## In2ThSe3 [#11]
HSE06 results
calculated direct gap E_g^dir: 1.55 eV
bandgap calculated with spin–orbit coupling (SOC): 1.39 eV

## Be2Sn2As3P [#5]
r2SCAN results
calculated direct gap E_g^dir: 1.20 eV

## ilmenite CdTiO3 [R-3]
HSE06 results
calculated direct gap E_g^dir: 4.75 eV
bandgap calculated with spin–orbit coupling (SOC): 4.66 eV
crystal density: 5.87 g/cm^3
formation energy with respect to competing phases: -20 meV/atom
observed: density = 5.8 g/cm³ (ilmenite); CdTiO3 (R-3): band gap = 4.0 eV (film, 151.04 nm, UV-Vis transmission)

## Na5Hf2F13 [#12]
HSE06 results
calculated direct gap E_g^dir: 9.04 eV